r2SCAN gives Li2Mn2Fe7Ge9 (space group Cmmm, orthorhombic) a V/N of 13.6 Å^3/atom.
r2SCAN predicts that GaAlP2 (space group R3m, rhombohedral) has a formation energy per atom of -0.63 eV per atom.
PBE gives Li2YSi2 (space group P4/mmm, tetragonal) a calculated band-gap energy of 0.00 eV.
r2SCAN fit to orders, Monte Carlo predicts that LiCrS (space group F-43m, cubic) (transition: Néel) has a Néel temperature from energy mapping of 225 K.
r2SCAN+rVV10 predicts that RbK5S3 (space group I-4m2) has a formation energy per atom of -1.26 eV per atom.
r2SCAN gives Al(IO3)3 (space group P6_3, hexagonal) a formation energy per atom of -0.86 eV per atom.
LDA gives BaZrO3 (space group R-3c) a V/N of 14.2 Å^3/atom. When BaZrO3 (Pm-3m) is measured, the volume is 14.73 Å³/atom (diffraction).
r2SCAN+U gives Li3Fe6O10 (space group P1, triclinic) a theoretical density of 4.58 g/cc and a decomposition energy ΔEd (compound minus competing phases) of 63 meV per atom.